Calculated properties

MACE-MPA-0 (machine-learned potential) gives CsCl-type CsI (remark: without LO-TO splitting) an ω_max(Γ) of 53 cm^-1. As measured, CsI (Pm-3m) has a highest zone-centre phonon of 63.7 cm⁻¹ (give or take 1.7).
GFN1-xTB (tight binding) gives zinc-blende AlP [F-43m] (+1.12% shear strain between [110] and [001]) (remark: without LO-TO splitting) an ω_max(Γ) of 372 cm^-1. In the lab, unstrained AlP (zincblende, F-43m) shows a zone-centre TO phonon of 54.5 meV, or 440 cm⁻¹.